DFT results

Ga4GeSb2Se in I-42m | r2SCAN | formation energy -0.27 eV atom⁻¹
In2MgSe2S2 in P1 | r2SCAN | electron effective mass m* 0.23 m₀
InYN2 in I4_1/amd | r2SCAN (remark: without LO-TO splitting) | highest optical phonon frequency at Γ 506 1/cm
AgLi3Sr3BaAs4 in Cm | PBEsol | hole effective mass (harmonic mean over directions) 0.243 m₀ | polycrystalline shear modulus in the Voigt-Reuss-Hill approximation 33.78 GPa | Young's modulus (Voigt–Reuss–Hill average) 81.02 GPa | Γ-point frequency of the computational cell's topmost phonon branch 413.6 1/cm | ΔE_mix vs. Imm2 Ba4Li3AgAs4 and Imm2 Sr4Li3AgAs4 3.676 meV atom⁻¹ | ν (Hill average) 0.199
ZnPd5As in P4/mmm | HSE06 | elastic stiffness constant C33 208.3 GPa | elastic stiffness constant C44 68.04 GPa | ν (Hill average) 0.338 | isotropic aggregate VP 4.762 km s⁻¹ | transverse wave speed cT in a polycrystalline solid 2.354 km s⁻¹ | θD from elastic constants 316.4 K
AlFrS2 in C2/c, constrained to the FrGaS2 lattice | r2SCAN+rVV10 | calculated direct band gap 3.782 eV
Cd5Se3Te2 in Imm2, +1.6% biaxial strain in the (010) plane | HSE06 | calculated band gap 1.28 eV; vs lab value: CdSe0.6Te0.4 (hexagonal, P63mc): band gap = 1.55 eV (film, optical absorption)
RhAlF6 in R-3 | N12 (remark: doubtful) | electron effective mass m* 5.34 m₀
CuZn2 in P4/nmm, (001) plane strained biaxially by -3.6%, remaining dimensions unchanged | r2SCAN | near-Fermi-level density of states (DOS, window half-width ≈ 0.2 eV) 0.200 states/eV per atom | energy relative to the unstrained structure 27.28 meV atom⁻¹ | average of the two in-plane principal stresses (tension taken as positive) -10.14 GPa
MgGeN2O8 in C2/m | DD-RSH-CAM | calculated direct band gap 5.571 eV
Al6IrSi2 in P-62m | PBEsol | formation energy -0.29 eV atom⁻¹
tetradymite-type Bi2Se2Te, (0001) plane strained biaxially by +1.5%, remaining dimensions unchanged | SCAN+rVV10 | energy relative to the unstrained structure 4.012 meV atom⁻¹ | average of the two in-plane principal stresses (tension taken as positive) 1.450 GPa